rhombohedral Sb$_3$AlPAs$_3$ (No. 160) by r²SCAN (remark: doubtful: it relaxed to a cell whose proportions differ from the given one's by over 8%) → hole eff. mass (directional harmonic avg.) 0.515 m_0
Mo2PtRh (Pmm2) by LDA → D(E) averaged from about 0.2 eV below to about 0.2 eV above E$_F$ 0.559 states/eV per atom, mean magnitude of the group velocity on the Fermi surface 5.384 10⁵ m/s
tetragonal LaYP$_2$ (No. 123) by PET-MAD-S 1.6 (machine-learned potential) → ΔE$_f$ -1.80 eV/atom
rock-salt scandium monosulphide, -1.5% uniaxial strain parallel to [001] by PET-MAD-S 1.6 (machine-learned potential) → average volume per atom 17.5 Å^3/atom [experimental value: unstrained ScS (Fm-3m): volume 17.23 Å³/atom (diffraction)]